DFT-PBEsol run on Co6In2CN in Fm-3m, #225 finished: volume = 10.9 Å³ per atom
HSEsol run on Ni9Cu2Ag in C2/m, #12 finished: volume = 11.4 Å³ per atom
hybrid DFT (HSE06) run on LaPd2PtAuAg in Cm, #8 finished: volume = 19.0 Å³ per atom
DFT (r2SCAN) run on Pb3ZnSe2Te2 in R-3m, #166 finished: volume = 29.1 Å³ per atom
PET-OMat-S (machine-learned potential) run on Ru5Ni in P-6m2, #187 finished: volume = 13.4 Å³ per atom
DFT (r2SCAN) run on TaMo5 in Cmmm finished: volume = 16.0 Å³ per atom
MACE-MPA-0 (machine-learned potential) run on LaYBi2 in R-3m, #166, under biaxial strain of -1% in the (10-10) plane finished: volume = 34.0 Å³ per atom
DFT (r2SCAN) run on MgY2Zn in Fm-3m, #225 finished: volume = 24.9 Å³ per atom
rSCAN run on CsScS2 in R-3m, #166 finished: volume = 25.9 Å³ per atom
PBEsol+D3 run on MgGeN2 in R-3m, +0.5% uniaxial strain along [11-20] finished: volume = 9.5 Å³ per atom
r²SCAN+SOC run on Ag2Pb2Se3 in C2/m finished: volume = 27.1 Å³ per atom
DFT (LDA) run on HfPtSi in Imm2, #44 finished: volume = 15.9 Å³ per atom [expt.: HfPtSi (Pnma): volume = 15.91 Å³/atom (diffraction)]
DFT (r2SCAN) run on V5Ge in Cmmm, #65 finished: volume = 13.3 Å³ per atom
hybrid DFT (HSE06) run on L12 FePt3 in Pm-3m, +1.6% biaxial strain in the (001) plane (remark: not the ground state) finished: volume = 14.9 Å³ per atom [expt.: unstrained FePt3 (Pm-3m): volume = 14.42 Å³/atom (diffraction)]
r²SCAN-L run on CuPt4 in I4/m, #87, under biaxial strain of +1.6% in the (001) plane finished: volume = 15.1 Å³ per atom
rev-vdW-DF2 run on Sb3GaN2As2 in Cmm2, #35 finished: volume = 22.8 Å³ per atom
PET-OMat-S (machine-learned potential) run on FeNi3B2 in Fmm2 (remark: not the ground state) finished: volume = 8.8 Å³ per atom
MACE-MPA-0 (machine-learned potential) run on HfO2 in P42/nmc, +3% uniaxial strain along [001] finished: volume = 11.5 Å³ per atom [expt.: unstrained HfO2 (P21/c): volume = 11.53 Å³/atom (diffraction)]
DFT (r2SCAN) run on BaSr3Zn2As2Sb2 in Pm, #6 finished: volume = 32.2 Å³ per atom
hybrid DFT (HSE06) run on ZrCdGa2 in P4/mmm, #123 finished: volume = 18.3 Å³ per atom
PET-OMAD-S (machine-learned potential) run on BeCd2ZnS4 in R3m, #160 finished: volume = 20.6 Å³ per atom
SCAN run on RaCd2As2 in P-3m1 finished: volume = 28.5 Å³ per atom
optB86b-vdW run on ZrRhPtAu in Pmmm, #47 finished: volume = 16.4 Å³ per atom
DFT-PBEsol run on SrS in R3m, #160 finished: volume = 26.9 Å³ per atom [expt.: SrS (Fm-3m): volume = 27.27 Å³/atom (diffraction)]